Computed values

Within AM05, the (100) surface of Mg$_{2}$CdZn$_{2}$S$_{5}$ (I$\bar{4}$m2) (3.9 Å thin film) (remark: doubtful: it includes the strain energy of another functional's geometry) is found to have a surface energy per unit area of 0.47 J/m2.
Within PBEsol, NaAgCdSe$_{2}$ (P3m1) is found to have an elastic stiffness coefficient c$_{44}$ of 8.78 GPa, a polycrystalline Poisson's ratio ν (Hill average) of 0.332, a polycrystalline longitudinal sound velocity of 3.001 km/s, a transverse acoustic velocity v$_{T}$ in polycrystalline form of 1.505 km/s and a Θ$_{D}$ (elastic) of 175.7 K.
Within HISS, neutral $\mathrm{V_{I}}$ (site 2 of 2) in KNa$_{2}$ScI$_{6}$ (R3) (30 atoms/cell) is found to have a calculated largest E$_{g}$ near the Fermi energy of 2.600 eV, a calculated HOMO-LUMO gap of 0.947 eV, a net spin magnetic moment per cell of 1 μ_B and a largest local magnetic moment (spin contribution) of 0.822 μ_B.
A sheet of Hf$_{4}$ZrS$_{5}$Se$_{5}$ (Cm) (2-layer slab) was studied in HSE06+D3 (remark: doubtful), where its ionisation energy equals 6.26 eV.
Within r2SCAN+rVV10, Nb6FeAs2 (P-62m) is found to have a D(E) averaged from about 0.2 eV below to about 0.2 eV above E$_{F}$ of 0.687 states/eV per atom.
A neutral Si vacancy (site 4 of 5) in Ge3Si5C6 (Cm) (42-atom cell) was studied in r2SCAN, where its D(E) averaged from about 0.4 eV below to about 0.4 eV above E$_{F}$ equals 0.086 states/eV per atom.
NbCr$_{2}$W$_{2}$ (Cm) was studied in r2SCAN, where its average volume per atom equals 14.6 Å^3/atom.
A (100) film of HfZrMo (roughly 8 Å in thickness, outermost Zr sites occupied by Nb) was studied in vdW-DF3-opt2, where its work function Φ equals 3.87 eV.
Within r2SCAN+D4, neutral $\mathrm{V_{H}}$ in a sheet of H$_{2}$Cd$_{2}$O$_{3}$ (28 atoms/cell) is found to have a net spin magnetic moment per cell of 1 μ_B and a largest local magnetic moment (spin contribution) of 0.457 μ_B.
Neutral $\mathrm{F_{i}}$ in double perovskite Rb$_{2}$NaInF$_{6}$ (30-atom simulation cell, with respect to the elemental phases) was studied in r2SCAN+D3(BJ)-ATM (remark: doubtful: it includes the strain energy of another functional's geometry), where its defect formation energy equals 0.59 eV.
Within rVV10, ReMo3TaS10 (Cm) is found to have an average volume per atom of 18.6 Å^3/atom.
NbNiSi (Pnma) was studied in HSE06 (remark: doubtful: it includes the strain energy of another functional's geometry), where its E$_{f}$ equals -0.80 eV/atom.
Na substituting for Si (6-fold site) in Pt2Si3 (P63/mmc) (1 in 18) was studied in HSE06, where its D(E) averaged from about 0.4 eV below to about 0.4 eV above E$_{F}$ equals 0.247 states/eV per atom.
Within SevenNet-l3i5 (machine-learned potential), MgZnSi$_{2}$O$_{6}$ (C2/c) is found to have a lowest optical phonon frequency at Γ (imaginary shown as negative) of 96.55 cm-1.
Within r2SCAN+rVV10, the (100) surface of SrNi$_{2}$Si (Pmmn) (7.9 Å thin film) is found to have a work function Φ of 3.37 eV.
Within HISS, the (001) surface of RbHgSbSe$_{3}$ (P2$_{1}$/c) (4.2 Å thin film) is found to have a calculated band gap of 2.08 eV. Experiment gives bulk RbHgSbSe3 (P21/c) a band gap of 1.7 eV (powder, diffuse reflectance).
Within PBEsol, Nb8Ni3Pt (C2/m) is found to have a B$_{0}$ of 205 GPa.
Within SOGGA, Ru$_{2}$Ir$_{2}$Co (R3m) is found to have a total magnetic moment per atom of 0.31 μB per atom.
SrPtIn (Pnma) was studied in TM, where its D(E) averaged from about 0.4 eV below to about 0.4 eV above E$_{F}$ equals 0.523 states/eV per atom.
Within HSE06, Ta substituting for Mg in Mg2VO4 (Fd-3m) (1 in 8) is found to have a substitution energy of -0.10 eV.
Within PBEsol, neutral $\mathrm{Si_{Ge}}$ (site 7 of 8) in Sn$_{3}$Si$_{5}$Ge$_{8}$ (R3m) (48 atoms/cell) (remark: doubtful: it relaxed to a cell whose proportions differ from the given one's by over 8%) is found to have a D(E) averaged from about 0.4 eV below to about 0.4 eV above E$_{F}$ of 0.090 states/eV per atom.
Within MACE-MPA-0 (machine-learned potential), the (001) surface of Fe5C2 (C2/c) (12.2 Å film) is found to have a surface energy per unit area of 2.69 J/m2.
Neutral $\mathrm{V_{Se}}$ (next to 1 Nb and 2 Ta) in TaNb$_{2}$WSe$_{8}$ (Pmm2) (24 atoms/cell) was studied in HSE06+D3(BJ), where its D(E) averaged from about 0.4 eV below to about 0.4 eV above E$_{F}$ equals 0.325 states/eV per atom.
Neutral $\mathrm{V_{Cd}}$ in Yb$_{2}$CdS$_{4}$ (I4$_{1}$/amd) (28 atoms/cell) was studied in HSE06, where its D(E) averaged from about 0.4 eV below to about 0.4 eV above E$_{F}$ equals 0.668 states/eV per atom.